{"compound": "monoclinic Cs2Zn2STe2(010) surface", "space_group": "C2/m", "system": "11.0 Å thick layer", "method": "DFT-HSE06", "mean distance to the nearest neighbour [Å]": 2.706, "distance between the film's outermost nuclei [Å]": 9.513, "shortest distance between two atoms [Å]": 2.230}
{"compound": "Ti5In", "space_group": "P-62m", "system": "neutral In-on-Ti antisite (next to 2 In and 10 Ti), 36-atom cell, In-rich", "method": "r2SCAN+SOC", "remark": "doubtful: it includes the strain energy of another functional's geometry", "formation energy [eV]": -0.53}
{"compound": "GeSi8C3", "space_group": "Pmm2", "system": "neutral C vacancy (next to 2 C), 48-atom cell", "method": "r2SCAN+rVV10", "density of states within about 0.4 eV of the Fermi level [states/eV per atom]": 0.248}
{"compound": "rhombohedral SnGe3Se3Te(11-20) surface", "space_group": "R3m", "system": "6.1 Å thick layer", "method": "DFT-PBEsol", "surface energy [J/m²]": 0.42}
{"compound": "NbB4", "space_group": "C2/m", "method": "DFT-HSE06", "volume [Å³ per atom]": 9.0}
{"compound": "hexagonal uranium chromium phosphide UCr6P4", "space_group": "P-6m2", "method": "rVV10", "density of states within about 0.4 eV of the Fermi level [states/eV per atom]": 1.222}
{"compound": "BaSrTa2O7", "space_group": "Immm", "system": "F substituting for O (site 4 of 5), 1 in 28", "method": "DFT-r2SCAN", "lattice constant a [Å]": 4.023, "lattice constant b [Å]": 7.844, "lattice constant c [Å]": 20.23, "mean distance from the doped site to its 2 nearest neighbours [Å]": 2.120, "change in volume per atom [%]": 0.483}
{"compound": "rhombohedral zirconium carbide Zr3C", "space_group": "R-3m", "method": "PET-MAD-S 1.6 (machine-learned potential)", "lowest optical phonon at the zone centre (negative if imaginary) [cm⁻¹]": 65.06}
{"compound": "monoclinic WMoS2Te2", "space_group": "Pm", "method": "HSE06+D3(BJ)", "calculated smallest direct gap [eV]": 1.756, "median energy of the optical transitions [eV]": 4.361}
{"compound": "cubic zirconium(III) nitride(001) surface", "system": "9.1 Å thick layer", "method": "DFT-HSE06", "remark": "doubtful: it includes the strain energy of another functional's geometry", "surface energy [J/m²]": 1.60}
{"compound": "NiPt", "space_group": "C2/m", "system": "neutral Ni vacancy (next to 4 Ni and 8 Pt), 32-atom cell", "method": "DFT-r2SCAN", "mean outward shift of the defect site's first shell of neighbours [Å]": -0.009, "largest shift of a host atom [Å]": 0.036}
{"compound": "hexagonal intermetallic CeHg3", "space_group": "P6_3/mmc", "method": "DFT-PBEsol", "volume [Å³ per atom]": 23.8}
{"compound": "tetragonal intermetallic Rh2AgGa2(100) surface", "space_group": "P4/mbm", "system": "3.5 Å thick layer", "method": "optPBE-vdW", "remark": "doubtful: it includes the strain energy of another functional's geometry", "surface energy [J/m²]": 1.54}
{"compound": "Rh4NiZnIn2", "space_group": "P4/mmm", "method": "r2SCAN-L", "density of states within about 0.4 eV of the Fermi level [states/eV per atom]": 0.604, "spin polarisation near the Fermi level [%]": -43.65, "largest spin moment on one atom [μB]": 0.997}
{"compound": "WMo4S10", "space_group": "Cm", "system": "sheet, 2 layers", "method": "r2SCAN+D3(BJ)", "electron effective mass [electron masses]": 0.42}
{"compound": "CsTaP2O8", "space_group": "C2/m", "system": "Cl substituting for O (site 2 of 3), 1 in 24", "method": "TASK", "net spin moment of the cell [μB]": 1, "largest spin moment on one atom [μB]": 0.372}
{"compound": "intermetallic MgPtIn", "system": "(110)-oriented film, around 11 angstroms thick, outermost indium swapped out for lead", "method": "WC", "density of states within about 0.2 eV of the Fermi level [states/eV per atom]": 0.479}
{"compound": "monoclinic rubidium vanadium selenide Rb2VSe5(001) surface", "space_group": "C2", "system": "9.8 Å thick layer", "method": "DFT-PBEsol", "remark": "not the ground state", "electron affinity [eV]": 3.91}
{"compound": "Mg3YPd4", "space_group": "P4/mmm", "system": "neutral Pd vacancy, 32-atom cell", "method": "mBEEF", "density of states within about 0.4 eV of the Fermi level [states/eV per atom]": 0.389}
{"compound": "c-trihafnium tetranitride", "measured": "band gap 1.8 eV (at an unstated temperature, by x-ray absorption and emission)", "method": "vdW-DF2", "calculated widest gap near the Fermi level [eV]": 1.296, "calculated gap between filled and empty levels [eV]": 1.296}
{"compound": "rhombohedral intermetallic BaPt3(10-10) surface", "space_group": "R-3m", "system": "6.6 Å thick layer", "method": "DFT (LDA)", "work function [eV]": 3.47}
{"compound": "orthorhombic intermetallic Ag5Al(010) surface", "space_group": "Cmmm", "system": "6.0 Å thick layer", "method": "SOGGA", "surface energy [J/m²]": 1.25}
{"compound": "rhombohedral intermetallic Ta2V3Co", "space_group": "R-3m", "system": "N_i^0 defect, 24-atom supercell", "method": "rev-vdW-DF2", "density of states within about 0.4 eV of the Fermi level [states/eV per atom]": 1.061}
{"compound": "YScO3", "space_group": "R-3", "system": "(10-11) surface, 9.1 Å film", "method": "DFT-PBEsol", "electron affinity [eV]": 1.45}